formula; space group; functional; result; observed
As2HfPtSr; #119; r2SCAN; computed band gap 0.00 eV; -
IrMo; #123; PBEsol+SOC; volume 14.5 Å³ per atom; IrMo (Pmma): volume 14.64 Å³/atom (diffraction)